{"formula": "KSe4Cl", "sg": "F-43m", "case": "at 4.5 GPa", "xc": "PET-OMat-S (machine-learned potential)", "volume [A^3/atom]": 34.9}
{"formula": "Nb2PbS", "sg": "#44", "xc": "SevenNet-0 (machine-learned potential)", "compression modulus [GPa]": 138}
{"formula": "VCo3Si4", "sg": "R3", "xc": "SevenNet-l3i5 (machine-learned potential)", "compression modulus [GPa]": 195}
{"formula": "Sr3WO6", "sg": "R-3", "xc": "WC", "calculated direct band gap [eV]": 3.273}
{"formula": "VPb2", "sg": "#180", "xc": "optB86b-vdW", "D(E) averaged from about 0.2 eV below to about 0.2 eV above E_F [states/eV per atom]": 0.761, "spin polarization near E_F [%]": 13.09, "largest atomic spin magnetic moment [Bohr magnetons]": 1.168}
{"formula": "L21 NbRu2Al", "case": "at 4.5 GPa", "xc": "PBEsol", "D(E) averaged from about 0.2 eV below to about 0.2 eV above E_F [states/eV per atom]": 0.083, "direction-averaged ω_p [eV]": 1.673, "direction-averaged ρλ [10⁻¹⁶ Ω m²]": 77.96}
{"formula": "MgGeN2", "sg": "#156", "case": "+0.5% biaxial strain in the (0001) plane", "xc": "PBE", "energy relative to the unstrained structure [meV/atom]": 0.480, "average in-plane normal stress (+ tensile, − compressive) [GPa]": 1.457}
{"formula": "W2Ni", "sg": "Fm-3m", "xc": "PBEsol", "E_f [eV atom⁻¹]": 0.80}
{"formula": "In2PbP2", "sg": "#63", "case": "-1.6% uniaxial strain along [100]", "xc": "PBEsol", "energy relative to the unstrained structure [meV/atom]": 2.693, "uniaxial stress σ (positive in tension) [GPa]": -2.114}
{"formula": "β-SrSi2", "sg": "I41/amd", "case": "+3% biaxial strain in the (110) plane", "xc": "PET-OMat-S (machine-learned potential)", "volume [A^3/atom]": 24.0, "lab value": "unstrained SrSi2 (I41/amd): volume = 22.63 Å³/atom (diffraction)"}
{"formula": "MnGa2S4", "case": "sheet, +2.25% biaxial strain in its plane", "xc": "PBE", "D(E) averaged from about 0.2 eV below to about 0.2 eV above E_F [states/eV per atom]": 0.271, "spin polarization near E_F [%]": 18.02, "largest atomic spin magnetic moment [Bohr magnetons]": 3.923, "energy relative to the unstrained structure [meV/atom]": 6.263, "average in-plane stress (tensile positive) [N/m]": 2.772}
{"formula": "SnSb2S2Te2", "sg": "#160", "case": "-1.2% biaxial strain in the (0001) plane", "xc": "rev-vdW-DF2", "out-of-plane strain ε_⊥ for the (0001) orientation [%]": 1.339}